tetragonal ZnMnF₄ (space group I4₁md, tetragonal)
functional: r2SCAN+U
magnetic moment: 0.00 μB per atom

Ba4Zn3Fe2Si3O16 (space group P21)
functional: r²SCAN
bulk modulus: 80 GPa

triclinic BaSr₅As₃ (space group P-1, triclinic)
functional: r²SCAN
volume: 34.7 Å³ per atom

cubic RbGdRuH₆ (space group F-43m, cubic)
functional: r²SCAN
density: 5.49 g/cm³
energy above competing phases: 73 meV/atom
cohesive energy: 3.18 eV/atom

tetragonal CuSiO₃ (space group P4/m, tetragonal)
functional: r2SCAN+U+rVV10
formation energy: -2.11 eV per atom

tetragonal Mn₁₈Be₈AlSi₂₇ (space group P4mm, tetragonal)
functional: r²SCAN
bulk modulus: 217 GPa

Mn7Si2O18 (space group P42/mnm)
functional: r2SCAN+U
largest atomic moment: 2.52 μB
magnetisation: 0.00 T
lead of parallel spins over the best other order: -30 meV per magnetic atom

Mg3OsO6 (space group Ia-3)
functional: r²SCAN
density: 5.60 g/cm³
cohesive energy: 5.23 eV/atom
states at Fermi level: 0.228 per eV per atom

monoclinic FeGa₂Sn (space group Pm, monoclinic)
functional: r²SCAN
theoretical band gap: 0.00 eV

orthorhombic Sc₄PtGa₃ (space group Amm2, orthorhombic)
functional: the RPA on formation and cohesion (on r2SCAN's orbitals)
formation energy by the RPA: -0.79 eV per atom
cohesive energy by the RPA: 4.48 eV per atom

Co4Sn5 (space group C2/m)
functional: r²SCAN
density: 6.22 g/cm³
energy above competing phases: 58 meV/atom
cohesive energy: 3.85 eV/atom
states at Fermi level: 0.34 per eV per atom

rhombohedral SrC₂ (space group R-3m, rhombohedral)
functional: r2SCAN, harmonic
lowest optical phonon at Γ (negative if imaginary) by r2SCAN: 148 cm⁻¹
highest phonon at Γ without the LO shift by r2SCAN: 1877 cm⁻¹
lowest phonon among the waves that double the cell (negative if imaginary) by r2SCAN: 42 cm⁻¹
most imaginary phonon (negative, or 0 if there is none) by r2SCAN: 0 cm⁻¹
top of the phonon spectrum by r2SCAN: 1887 cm⁻¹
mean phonon frequency by r2SCAN: 385 cm⁻¹
experimental value: SrC2 (I4/mmm): highest zone-centre phonon = 1850 cm⁻¹ (powder)

monoclinic NiPdF₄ (space group P2₁/c, monoclinic)
functional: r2SCAN+U
volume: 12.4 Å³ per atom

Na3Cd4VS8 (space group P-4)
functional: r²SCAN
density: 3.34 g/cm³
energy above competing phases: 85 meV/atom
cohesive energy: 3.18 eV/atom

monoclinic CaCuZnMnSe₄ (space group Pc, monoclinic)
functional: r²SCAN
magnetic moment: 0.50 μB per atom

NbWO4 (space group I41md)
functional: r2SCAN+U
magnetic moment: 0.00 μB per atom

hexagonal TiMnSi (space group P-62m, hexagonal), double counting: fixed, bands: r2scan, kelvin: 600
functional: r2SCAN+DMFT at 600 K with a fixed double counting
magnetic ions' share of the states at the poorer edge of the gap by DMFT, taken as 0 if there is no gap or a wide band sets it: 0.00 %

orthorhombic KNa₂LiGe₂Si₂(1 0 1) surface (space group Pnma, orthorhombic)
functional: r²SCAN
surface energy: 0.32 J/m²

rhombohedral ScSiTe₃ (space group R-3, rhombohedral)
functional: diffusion Monte Carlo on cohesion (with LDA's fixed nodes, against r2SCAN+rVV10)
correction by diffusion Monte Carlo to the cohesive energy: -0.19 eV per atom

trigonal Cr₅Te₈ (space group P-3m1, trigonal)
functional: r2SCAN with spin-orbit coupling in second variation
orbital moment of the most magnetic atom in r2SCAN: -0.012 μB

CdZnO2 (space group P-4m2)
functional: r²SCAN
magnetic moment: 0.00 μB per atom

monoclinic Hf₆V₂Ge (space group Cm, monoclinic)
functional: the learned potential PET-OMATPES, at its own relaxed structure and not DFT's
volume in a learned potential, at its own relaxed structure: 19.42 Å³ per atom
formation energy in a learned potential, at its own relaxed structures: -0.167 eV per atom
energy above rivals in a learned potential, at its own relaxed structures: 76 meV per atom

orthorhombic MnFeIn₂O₆ (space group Pnma, orthorhombic)
functional: r2SCAN+U+rVV10
shear modulus: 74 GPa
Young's modulus: 197 GPa

monoclinic Y₂CoTi₂N₅ (space group Cm, monoclinic)
functional: r²SCAN
volume: 11.2 Å³ per atom

NdInVN3 (space group Imm2)
functional: r²SCAN
density: 6.89 g/cm³
energy above competing phases: 117 meV/atom
states at Fermi level: 0.20 per eV per atom

triclinic Co₂TaO₅ (space group P-1, triclinic)
functional: HSE
magnetic moment: 0.00 μB per atom

RbMnTe2 (space group I-4m2)
functional: r²SCAN
formation energy: -0.75 eV per atom

trigonal CuNiFeKrS₄ (space group P-3, trigonal)
functional: r2SCAN+rVV10
formation energy: -0.36 eV per atom

triclinic VWNi₂ (space group P-1, triclinic)
functional: r²SCAN
remark: the magnetic order is undecided
magnetic moment: 0.01 μB per atom

protoenstatite (MgSiO₃)
functional: the RPA on two polymorphs
correction by the RPA to the energy above the start: 0.0 meV per atom
energy above the start by the RPA: 0.0 meV per atom
lowering by the RPA of the energy above the start: 0.0 meV per atom

Cu2ZrGeO6 (space group C2/m)
functional: r2SCAN+U
magnetic moment: 0.00 μB per atom

TiCu3Si3 (space group Cmcm)
functional: r²SCAN
formation energy: -0.22 eV per atom